DFT results

When orthorhombic CdSn2ZnO4 (space group Pmm2, No. 25) (9 GPa) is calculated with PBE+D3(BJ), the volume is 14 Å³ per atom.

We ran CHGNet 0.3.0 (machine-learned potential) on Zr3Si (space group P42/n) and found that its volume is 21 Å³ per atom.

We ran PBE on tetragonal Na2TaNbO6 (space group P4/mmm, No. 123) and found that its volume is 13 Å³ per atom.

We ran PET-OMat-S (machine-learned potential) on HfZrC2 (space group R-3m) and found that its volume is 13 Å³ per atom.

We ran PBEsol on zinc-blende ZnS (space group F-43m) (-0.5% biaxial strain in the (111) plane) and found that its volume is 19 Å³ per atom. In experiments on unstrained ZnS (F-43m), the volume is 19.78 Å³/atom (diffraction).

When hexagonal barium silicide (space group P6/mmm, No. 191) is calculated with r2SCAN, the volume is 25 Å³ per atom. Experiment gives BaSi2 (P6/mmm) a volume of 26.87 Å³/atom (diffraction).

We ran PET-OMat-S (machine-learned potential) on SrCoOS (space group Pmmm) (at 2 GPa) (remark: doubtful: it relaxed to a cell whose proportions differ from the given one's by over 8%) and found that its volume is 18 Å³ per atom.

We ran MACE-MPA-0 (machine-learned potential) on cubic red copper oxide (space group Pn-3m, No. 224) and found that its volume is 13 Å³ per atom. Experiment gives it a volume of 12.96 Å³/atom (diffraction).